First-principles data

Task: estimate the HSE06@PBE result for zinc-blende ZnS [F-43m] (under 7.5 GPa).
Answer: calculated band gap 3.81 eV
In the lab, ZnS (cubic, F-43m) at ambient pressure shows a band gap of 3.68 eV (298 K).

Task: estimate the vdW-DF-cx result for TaVW2 [P4/mmm].
Answer: calculated band gap 0.00 eV

Task: estimate the PBEsol result for ZB GaAs (under 2 GPa).
Answer: calculated band gap 0.62 eV
As measured, GaAs (cubic, F-43m) at ambient pressure has a band gap of 1.4 eV (298 K).

Task: estimate the HSE06 result for rock-salt PbSe.
Answer: calculated band gap 0.70 eV
In experiments on PbSe (Fm-3m), the band gap is 0.27 eV (halite).

Task: estimate the HSE06@PBE result for ZnGeN2 [R-3m] (-1.2% isotropic strain within the (0001) plane).
Answer: calculated band gap 2.10 eV
As measured, unstrained ZnGeN2 (orthorhombic, Pna21) has a band gap of 3.3 eV.

Task: estimate the GW (G0W0 from PBE) result for PtS [P42/mmc] (at 5 GPa).
Answer: calculated band gap 0.92 eV
Measurements on PtS (P42/mmc) at ambient pressure find an optical gap of 1.4 eV (at an unstated temperature, by diffuse reflectance).

Q: What does HSE06@PBE give for defect chalcopyrite HgGa2Se4 [I-4]?
A: The calculated band gap is 1.80 eV.
Experimentally, it has a band gap of 1.8 eV (powder, 295 K, diffuse reflectance).

Task: estimate the LDA result for NiSi2 [Fm-3m] (shear strain of +1.5% between the [001] and [110] directions).
Answer: calculated band gap 0.00 eV